PBE gives gadolinium iridium tin boride (GdIr6SnB2) (space group P4/mmm, tetragonal) a maximum local magnetic moment of 6.94 μ_B, a magnetisation μ0M of 0.00 T, an absolute DOS spin polarization at EF of 0.0 % and an E(lowest non-FM order) − E(FM) of -1 meV per magnetic atom. r2SCAN+rVV10 gives lithium manganese phosphide (LiMnP) (space group Pnma, orthorhombic) a maximum local magnetic moment of 3.65 μ_B, a magnetisation μ0M of 0.00 T and an E(lowest non-FM order) − E(FM) of -455 meV per magnetic atom. r²SCAN predicts that cesium iron sulfide (CsFeS2) (space group Immm, orthorhombic) has a maximum local magnetic moment of 3.27 μ_B and a magnetisation μ0M of 0.00 T. r2SCAN+U+rVV10 predicts that titanium chloride (TiCl3) (space group C2, monoclinic) has a maximum local magnetic moment of 0.80 μ_B, a magnetisation μ0M of 0.00 T and an E(lowest non-FM order) − E(FM) of -273.4 meV per magnetic atom. PBE gives KNiP3O9 (space group R3, rhombohedral) a maximum local magnetic moment of 1.64 μ_B, a magnetisation μ0M of 0.11 T and an E(lowest non-FM order) − E(FM) of 0.0 meV per magnetic atom. r²SCAN predicts that barium iron copper hydride (BaFeCuH6) (space group F-43m, cubic) has a maximum local magnetic moment of 2.33 μ_B, a magnetisation μ0M of 0.00 T, an absolute DOS spin polarization at EF of 0.0 % and an E(lowest non-FM order) − E(FM) of -359 meV per magnetic atom. r²SCAN predicts that NbCoRhAl intermetallic (space group F-43m, cubic) has a maximum local magnetic moment of 1.66 μ_B, a magnetisation μ0M of 0.41 T, an absolute DOS spin polarization at EF of 99 % and an E(lowest non-FM order) − E(FM) of 32 meV per magnetic atom. r2SCAN+rVV10 predicts that cobalt tantalum tungsten telluride (Co2TaWTe2) (space group R3m, rhombohedral) (remark: the magnetic order is undecided) has a maximum local magnetic moment of 0.51 μ_B, a magnetisation μ0M of 0.09 T, an absolute DOS spin polarization at EF of 97 % and an E(lowest non-FM order) − E(FM) of 0.0 meV per magnetic atom. r²SCAN predicts that MnSbO3(OH) (space group P21, monoclinic) has a maximum local magnetic moment of 4.09 μ_B, a magnetisation μ0M of 0.00 T and an E(lowest non-FM order) − E(FM) of -24 meV per magnetic atom. r²SCAN gives LiTcO(PO4) (space group Cmme, orthorhombic) a maximum local magnetic moment of 1.43 μ_B, a magnetisation μ0M of 0.00 T and an E(lowest non-FM order) − E(FM) of -281 meV per magnetic atom. r²SCAN gives thallium lanthanum copper oxide (TlLa2CuO6) (space group R-3, rhombohedral) a maximum local magnetic moment of 0.95 μ_B, a magnetisation μ0M of 0.00 T and an E(lowest non-FM order) − E(FM) of -57.5 meV per magnetic atom. r²SCAN gives nickel platinum oxide (NiPt3O6) (space group Cmmm, orthorhombic) a maximum local magnetic moment of 1.66 μ_B, a magnetisation μ0M of 0.00 T and an E(lowest non-FM order) − E(FM) of -8 meV per magnetic atom. r2SCAN+U gives titanium fluoride (Ti7F27) (space group P1, triclinic) (remark: the magnetic order is undecided) a maximum local magnetic moment of 0.70 μ_B, a magnetisation μ0M of 0.02 T and an E(lowest non-FM order) − E(FM) of 0.0 meV per magnetic atom. r²SCAN gives Ba2YbTaO6 (space group Fm-3m) a maximum local magnetic moment of 0.94 μ_B, a magnetisation μ0M of 0.08 T and an E(lowest non-FM order) − E(FM) of 1 meV per magnetic atom. r²SCAN predicts that vanadium tungsten carbide (VWC2) (space group P63/mmc, hexagonal) has a maximum local magnetic moment of 0.80 μ_B, a magnetisation μ0M of 0.30 T, an absolute DOS spin polarization at EF of 89 % and an E(lowest non-FM order) − E(FM) of 26 meV per magnetic atom. r2SCAN+D4 predicts that PtOF2 (space group C2/m) (remark: the magnetic order is undecided) has a maximum local magnetic moment of 0.25 μ_B, a magnetisation μ0M of 0.00 T, an absolute DOS spin polarization at EF of 0.0 % and an E(lowest non-FM order) − E(FM) of -2 meV per magnetic atom. HSE06 gives hexagonal CsVCl3 (space group P63/mmc) a maximum local magnetic moment of 2.45 μ_B, a magnetisation μ0M of 0.00 T and an E(lowest non-FM order) − E(FM) of -109 meV per magnetic atom. In experiments on it, the ordered moment is 1.97 μB (for V, neutron diffraction). r²SCAN predicts that gadolinium nickel iridium silicide (Gd2NiIr3Si4) (space group P-4m2, tetragonal) has a maximum local magnetic moment of 7.09 μ_B, a magnetisation μ0M of 0.00 T, an absolute DOS spin polarization at EF of 0.0 % and an E(lowest non-FM order) − E(FM) of -9 meV per magnetic atom. r²SCAN predicts that Co2ZnIn5 intermetallic (space group Pnnm, orthorhombic) has a maximum local magnetic moment of 0.59 μ_B, a magnetisation μ0M of 0.07 T, an absolute DOS spin polarization at EF of 75 % and an E(lowest non-FM order) − E(FM) of 20 meV per magnetic atom. r2SCAN+rVV10 predicts that manganese sulfide (MnS2) (space group Pnnm, orthorhombic) has a maximum local magnetic moment of 4.21 μ_B, a magnetisation μ0M of 0.00 T, an absolute DOS spin polarization at EF of 0.0 % and an E(lowest non-FM order) − E(FM) of -140 meV per magnetic atom. In experiments on MnS2 (Pa-3), the ordered moment is 5 μB (for Mn, 4.2 K). r²SCAN predicts that MnFe4S7 (space group C2) has a maximum local magnetic moment of 4.04 μ_B and a magnetisation μ0M of 0.00 T. r²SCAN predicts that hexagonal Yb2O3 has a maximum local magnetic moment of 0.91 μ_B, a magnetisation μ0M of 0.00 T and an E(lowest non-FM order) − E(FM) of -2 meV per magnetic atom. As measured, Yb2O3 (Ia-3) has an ordered moment of 1.86 μB (for Yb, 1.25 K, site II). r²SCAN predicts that nickel rhodium selenide (NiRhSe2) (space group P-3m1, trigonal) has a maximum local magnetic moment of 0.96 μ_B, a magnetisation μ0M of 0.18 T, an absolute DOS spin polarization at EF of 96 % and an E(lowest non-FM order) − E(FM) of 53 meV per magnetic atom. r²SCAN gives iron nitride (Fe8N7) (space group R-3m, rhombohedral) a maximum local magnetic moment of 3.19 μ_B, a magnetisation μ0M of 0.00 T, an absolute DOS spin polarization at EF of 0.0 % and an E(lowest non-FM order) − E(FM) of -404 meV per magnetic atom.